1. tetragonal Ba1 In2 La1 in P4/mmm: DFT (r2SCAN) volume 34.7 Å³ per atom
2. BaZrN2 in P4/nmm: DSH calculated band gap 2.35 eV [experiment: band gap 1.97 eV (polycrystal, optical absorption edge)]
3. trigonal Al2 Bi1 In1 P2 in P3m1: PET-OMAD-S (machine-learned potential) volume 24.8 Å³ per atom
4. triclinic Cu4 S1 Se7 Sn2 Zn2 in P1, P = 4.5 GPa: DFT (r2SCAN) calculated band gap 0.18 eV
5. monoclinic C3 Ge1 Si3 Sn1 in Cm, under biaxial strain of +0.5% in the (010) plane: HSE12s calculated smallest direct gap 0.692 eV
6. tetragonal Ir1 La1 Sn3 in I4mm: hybrid DFT (HSE06) volume 25.0 Å³ per atom
7. monoclinic O5 Sr2 Y2 in C2/m: DFT (PBEsol) formation energy -3.24 eV per atom
8. trigonal Cd2 Mg1 S6 Zn3 in P3m1: DFT (PBEsol) mean electron effective mass 0.16 electron masses